DFT results

Calculations on LaZr₃Si₄ in Pm (-2.25% biaxial strain in the (001) plane) with TPSS yield a theoretical E_gap of 0.00 eV. With PBE0@PBE, we obtain for Y₃GaN₄ in P3m1 (at 8 GPa) a theoretical E_gap of 2.33 eV. Calculations on SnReS₂Se₂ in P2/m with DFT (LDA) yield a theoretical E_gap of 0.00 eV. With rev-vdW-DF2, we obtain for ordered In₁.₅Al₀.₅BN₃ in Amm2 a theoretical E_gap of 0.00 eV. Calculations on RuVO₄ in Cmmm (+1.5% biaxial strain in the (001) plane) with BLYP yield a theoretical E_gap of 0.00 eV. With rSCAN, we obtain for TiMoN in I4̄m2 a theoretical E_gap of 0.00 eV. Calculations on CuSnO₂ in P4mm with r2SCAN+rVV10 yield a theoretical E_gap of 0.00 eV. With r2SCAN+D3(BJ), we obtain for TaZrTi2N4 in C2/m a theoretical E_gap of 0.00 eV. In experiments on HgSe (F-43m), the band gap is 0.0 eV (zero-gap material). Calculations on HgSe in P3₂21 with rSCAN yield a theoretical E_gap of 1.14 eV. With MS2, we obtain for NdAlGe in I4₁md a theoretical E_gap of 0.00 eV. In the lab, WTe2 (1T') shows a band gap of 0.06 eV (monolayer, film, epitaxial, approximate, spin-orbit gap, STS and ARPES). With DFT (r2SCAN), we obtain for 2H-WTe2 in P63/mmc (-4.5% biaxial strain in the (0001) plane) a theoretical E_gap of 0.69 eV. Calculations on a sheet of Zn2NCl with LAK yield a theoretical E_gap of 0.86 eV. With hybrid DFT (HSE06), we obtain for Al₃PAs₂ in I4̄m2 a theoretical E_gap of 2.17 eV. With DFT-PBEsol, we obtain for ordered Cd₀.₅Zn₀.₅S₀.₇₅Se₀.₂₅ in P3m1 (+1% uniaxial strain along [0001]) a theoretical E_gap of 1.02 eV. Calculations on Lu2Ru3Si5 in Ibam (on the lattice of Lu2Co3Si5) with DFT-PBE yield a theoretical E_gap of 0.00 eV. Calculations on Ca₂BiTaO₆ in I4/m with HSE06@PBE yield a theoretical E_gap of 3.74 eV. Calculations on NaSnN in P6₃mc (-3% uniaxial strain along [0001]) with GW (G₀W₀@PBE) yield a theoretical E_gap of 1.67 eV. With DFT-PBE, we obtain for Sc₅B₂N₇ in C2/m a theoretical E_gap of 0.67 eV. With DFT-PBE, we obtain for ScLuSe₃ in R3̄c a theoretical E_gap of 1.03 eV. In experiments on HfO2 (phase not stated), the band gap is 6.0 eV (gate oxide). Calculations on HfO2 in P42/nmc (at 7.5 GPa) with HSE06@PBE yield a theoretical E_gap of 6.43 eV. Experimentally, MgNb2O6 (Pbcn) has an optical gap of 4.2 eV (single crystal, 15 K, optical absorption edge). With HSE06@PBE, we obtain for MgNb2O6 in P42/mnm a theoretical E_gap of 4.06 eV. With SCAN, we obtain for Ti₅CN₄ in I4/m a theoretical E_gap of 0.00 eV. With HSE06@PBE, we obtain for KBiHf2O6 in Amm2 (+4.5% biaxial strain in the (001) plane, other dimensions held) a theoretical E_gap of 4.68 eV. When unstrained Ba2ZrTiO6 (alloy, Pm-3m) is measured, the band gap is 3.3 eV (diffuse reflectance). With hybrid DFT (HSE06), we obtain for Ba2ZrTiO6 in Fm-3m (+3% uniaxial strain along [001]) a theoretical E_gap of 3.83 eV.